First-principles data

## Y3NiAlS7 (P63, No. 173)
r2SCAN and HSE06 results
remark: signs depend on the cell's orientation
piezoelectric matrix element e14 (stress-charge form): 0.01 C/m2
piezoelectric matrix element e15 (stress-charge form): 0.10 C/m2
piezoelectric matrix element e31 (stress-charge form): -0.07 C/m2
piezoelectric matrix element e33 (stress-charge form): -0.88 C/m2

## Ni(VO)2(PO4)2 (P21/c, No. 14)
r2SCAN+U results
F_vib(50 K): 90 meV per atom
F_vib(100 K): 90 meV per atom
F_vib(200 K): 83 meV per atom
F_vib(298 K): 71 meV per atom
F_vib(600 K): 1 meV per atom
F_vib(1000 K): -143 meV per atom

## ordered Mg0.75Cd0.125Zn0.125O (P4/mmm, No. 123), holes
r2SCAN+SOC results
absolute Seebeck coefficient S(T = 300 K) at doping level N = 1e+18 cm⁻³: 516 uV/K
absolute Seebeck coefficient S(T = 300 K) at doping level N = 1e+19 cm⁻³: 318 uV/K
absolute Seebeck coefficient S(T = 300 K) at doping level N = 1e+20 cm⁻³: 123 uV/K
absolute Seebeck coefficient S(T = 300 K) at doping level N = 1e+21 cm⁻³: 29 uV/K

## CaAu2SnSe4 (I222, No. 23)
HSE06+SOC results
thermopower S (undoped, T = 900 K): -82 uV/K

## TmTaO4 (P2/c)
r²SCAN results
per-axis rms displacement of Tm atoms from equilibrium at 0 K: 0.029 Å
per-axis rms displacement of Ta atoms from equilibrium at 0 K: 0.026 Å
per-axis rms displacement of O atoms from equilibrium at 0 K: 0.053 Å

## Ba2SrB6O12 (R-3c, No. 167), n-type conduction
HSE06+SOC results
absolute Seebeck coefficient S(T = 300 K) at doping level N = 1e+18 cm⁻³: -422 uV/K
absolute Seebeck coefficient S(T = 300 K) at doping level N = 1e+19 cm⁻³: -229 uV/K
absolute Seebeck coefficient S(T = 300 K) at doping level N = 1e+20 cm⁻³: -78 uV/K

## AgCd2GaO4 (I-42m, No. 121)
HSE06+SOC results
ni(600 K): 3.6e+15 per cm³
ni(900 K): 2e+17 per cm³

## YWN3 (Ama2, No. 40)
r²SCAN results
gravimetric heat capacity at constant volume (298 K): 0.291 J/g·K

## Ba2MgSe3 (Pnma), at 300 K
r2SCAN+rVV10 results
phonon thermal conductivity: 1.8 W/m-K
isotopically pure lattice thermal conductivity: 1.9 W/m-K
lattice contribution to the thermal conductivity with 100 nm grains: 1.4 W/m-K
thermal diffusivity α (lattice only): 1.4 mm²/s
CV per unit volume: 1.30 MJ/(m³ K)
heat-capacity-weighted anharmonic phonon linewidth as a percentage of frequency: 1.2

## Ba3MgSb2O9 (P63/mmc, No. 194), holes
HSE06+SOC results
absolute Seebeck coefficient S(T = 900 K) at doping level N = 1e+18 cm⁻³: 836 uV/K
absolute Seebeck coefficient S(T = 900 K) at doping level N = 1e+19 cm⁻³: 638 uV/K
absolute Seebeck coefficient S(T = 900 K) at doping level N = 1e+20 cm⁻³: 441 uV/K
absolute Seebeck coefficient S(T = 900 K) at doping level N = 1e+21 cm⁻³: 250 uV/K

## Ba2ZrSe2S2 (I4/mmm), at 300 K
r2SCAN+rVV10 results
median group speed of heat-carrying modes in the direction of best heat conduction: 2.7 km/s
median phonon scattering time for heat-carrying modes in the direction of best heat conduction: 1.5 ps

## BaIn2P2 (P63/mmc, No. 194), at 300 K
r2SCAN+rVV10 results
median free path ℓ of the phonons that carry heat: 56 nm
median group velocity vg of the heat carriers: 2.2 km/s
median τph (heat carriers): 29 ps

## LaRuSi (P4/nmm, No. 129)
r²SCAN results
electron-phonon coupling parameter λep: 0.51
share of the total EPC constant due to the three lowest-frequency phonon branches: 42 %
superconducting Tc: 0.93 K
anisotropic Tc: 1.0 K
McMillan superconducting critical temperature: 1.1 K
Allen-Dynes superconducting critical temperature: 1.2 K

## cesium iron pyrophosphate (P21/c, No. 14)
r2SCAN+U and HSE06 results
static k value: 8.2

## MgB9N (R-3m, No. 166)
r²SCAN results
Fröhlich coupling constant α for electrons: 1.06
electron-polaron binding energy Eb: 35 meV
electron polaron effective mass: 0.52 m₀
average longitudinal optical (LO) phonon energy: 33 meV

## CuBSeS (I212121, No. 24)
r²SCAN results
mean Cu on-site force constant: 81 N/m
mean B on-site force constant: 198 N/m
mean Se on-site force constant: 215 N/m
mean S on-site force constant: 216 N/m

## indium monotelluride (P-6m2, No. 187)
r2SCAN+rVV10 results
maximum phonon frequency: 206 cm^-1
average phonon wavenumber: 106 cm^-1
TD derived from the average phonon frequency: 204 K
largest gap in the vibrational density of states (VDOS): 34 cm^-1
zero-point energy: 19.8 meV per atom
gravimetric heat capacity at constant volume (298 K): 0.200 J/g·K
experiment: InTe (I4/mcm): Debye temperature = 169 K (single crystal, calorimetric, T^3 term of the specific heat)

## Ag7AlF12 (P-1, No. 2)
r2SCAN and HSE06 results
ν of the strongest IR band: 545 cm^-1
intensity of the strongest infrared line: 936 km/mol
sum of infrared (IR) band intensities: 5656 km/mol
highest polar longitudinal optical phonon frequency: 598 cm^-1

## Zn3In2Te6 (R3)
r2SCAN+rVV10 results
remark: without LO-TO splitting
ω_max(Γ): 200 cm^-1

## RbCrSe2 (R3m, No. 160), at 300 K
r²SCAN results
phonon thermal conductivity: 4.4 W/m-K
isotopically pure lattice thermal conductivity: 4.5 W/m-K
lattice contribution to the thermal conductivity with 100 nm grains: 3.2 W/m-K
thermal diffusivity α (lattice only): 2.8 mm²/s
CV per unit volume: 1.59 MJ/(m³ K)
heat-capacity-weighted anharmonic phonon linewidth as a percentage of frequency: 1.3

## In4As3P (P-43m), P 2p3/2 core level
HSE results
core-electron binding energy (CEBE) measured from the VB top: 127.91 eV

## Pb2VO2F5 (P-1, No. 2), n-type conduction
r2SCAN+SOC results
remark: The electrons are so heavy that they may hop rather than move in bands, which the calculation assumes
absolute Seebeck coefficient S(T = 600 K) at doping level N = 1e+18 cm⁻³: -758 uV/K
absolute Seebeck coefficient S(T = 600 K) at doping level N = 1e+19 cm⁻³: -560 uV/K
absolute Seebeck coefficient S(T = 600 K) at doping level N = 1e+20 cm⁻³: -361 uV/K
absolute Seebeck coefficient S(T = 600 K) at doping level N = 1e+21 cm⁻³: -161 uV/K

## ordered Sn0.5Ge0.5O2 (I41md, No. 109)
r²SCAN results
u_rms of Sn along c at 298 K: 0.046 Å
rms displacement of Sn perpendicular to c at 298 K: 0.057 Å
u_rms of Ge along c at 298 K: 0.047 Å
rms displacement of Ge perpendicular to c at 298 K: 0.062 Å
u_rms of O along c at 298 K: 0.059 Å
rms displacement of O perpendicular to c at 298 K: 0.074 Å

## Ni2GaSe2S (Cc, No. 9)
r²SCAN results
remark: without LO-TO splitting
ω_max(Γ): 370 cm^-1